Calculated properties

At the r²SCAN level, Tl2CsScF6 in I4/m (at 8 GPa) (remark: doubtful) shows a hole conductivity effective mass (directional harmonic mean) of 1.894 mₑ.

According to SevenNet-l3i5 (machine-learned potential), cubic PbHfO3 in Pm-3m (at 16 GPa) has a mean atomic volume of 13.2 Å^3/atom. In the lab, PbHfO3 (Pbam) at ambient pressure shows a volume of 13.97 Å³/atom (diffraction).

At the GGA-PBEsol level, δ-MoN in P63mc, hexagonal ((0001) biaxial strain, ε = +1.5%) shows an electronic density of states near the Fermi level (within about 0.4 eV) of 0.389 states/eV per atom, an E_strained − E_unstrained of 7.970 meV/atom and a direction-averaged in-plane stress σip (positive for tension) of 9.141 GPa.

According to GGA-PBEsol, CdZnTe2 in R3m has a ΔE relative to P-4m2 of 6.88 meV/atom.

At the HSE06@PBE level, ordered Sn0.125Si0.875 in Pm, monoclinic (-1.5% (001) biaxial strain, out-of-plane dimension fixed) shows a computed band gap of 0.67 eV.

At the SevenNet-l3i5 (machine-learned potential) level, FeCoPdCu in Pmmm, orthorhombic (remark: doubtful: it relaxed to a cell whose proportions differ from the given one's by over 8%) shows a bulk modulus of 167 GPa.

At the LDA level, GaAl3N4 in P3m1 shows a computed band gap of 3.51 eV. Experimentally, GaAl3N4 (alloy, P63mc) has a band gap of 5.2 eV (film, doped, 295 K, photoluminescence).

At the GGA-PBE level, NiPt in P3m1, trigonal (+1.6% (11-20) biaxial strain, out-of-plane dimension fixed) shows a ⟨dNN⟩ of 2.601 Å, a distance from nickel to the closest atom in its first coordination shell of 2.487 Å and a d_max from Ni to its first coordination shell of 2.739 Å.

At the GGA-PBE level, Mg2TiGeO6 in R3, rhombohedral ((10-10) biaxial strain, ε = -1.6%) shows an E_strained − E_unstrained of 5.221 meV/atom and a direction-averaged in-plane stress σip (positive for tension) of -4.940 GPa.

At the r²SCAN level, KTlTeCl6 in P42/mmc, tetragonal shows a computed lowest direct band-gap energy E_dir of 2.728 eV.

At the GGA-PBEsol level, FeNiSbBr in P3m1, trigonal shows a cell parameter a of 3.860 Å, a c-axis lattice parameter of 5.370 Å, a density of 7.578 g/cm³ and a ⟨dNN⟩ of 2.560 Å.

At the PBE+U level, CaMg2Fe2O5 in Cm shows a magnetic moment of 0.00 μB per atom.

According to SevenNet-l3i5 (machine-learned potential), Bi2FeNiO6 in R3, rhombohedral (uniaxial strain ε = +0.75% along [0001]) has an E_strained − E_unstrained of 0.111 meV/atom and a uniaxial stress (+ tensile, − compressive) of 0.365 GPa.

At the GGA-PBEsol level, Ag6InAu in P4/mmm shows an electronic density of states near the Fermi level (within about 0.2 eV) of 0.271 states/eV per atom.

At the PW91 level, a two-dimensional crystal of CuAlTe2 (+6% in-plane uniaxial strain perpendicular to the shortest lattice vector) shows an electron effective mass m* of 0.20 mₑ.

At the GGA-PBEsol level, GeSb2Se4 in I-4m2, tetragonal (under 4.5 GPa) shows a dilatation ΔV/V of -6.494 %.

At the GGA-PBE level, a two-dimensional crystal of Sn2SiGeSe8 (both in-plane lattice constants changed by +1.2%) shows an EA of 5.66 eV.

According to r²SCAN, ordered BaS0.5Te0.5 in R-3m, rhombohedral ((0001) biaxial strain, ε = -0.75%) has an εzz (z normal to the (0001) plane) of 0.698 %.

At the HSE06@PBE level, NaC in I41/acd, tetragonal ((001) biaxial strain, ε = +0.75%) shows a computed lowest direct band-gap energy E_dir of 4.759 eV.

At the vdW-DF-cx level, BiSbS3 in R3m, rhombohedral shows a computed band gap of 0.25 eV.

At the PET-OMat-S (machine-learned potential) level, Mg3Cu3S5Se in P3m1, trigonal shows a lowest optical-branch frequency at the BZ center (negative for an imaginary mode) of 25.83 cm^-1.

According to GGA-PBE, NiAg in R-3m (+2% biaxial strain in the (11-20) plane) has a mean atomic volume of 14.7 Å^3/atom.

According to LDA, ilmenite-type ZnTiO3 has an ε(0) of 24.4. As measured, it has a static permittivity of 19 (ilmenite, ceramic, microwave, 10 GHz).

According to r²SCAN, zinc-blende FeN in F-43m (+1.2% biaxial strain in the (001) plane) has an electronic density of states near the Fermi level (within about 0.2 eV) of 0.557 states/eV per atom, a Fermi velocity averaged over the Fermi surface of 4.017 10⁵ m/s, an E_strained − E_unstrained of 2.574 meV/atom and a direction-averaged in-plane stress σip (positive for tension) of 3.613 GPa.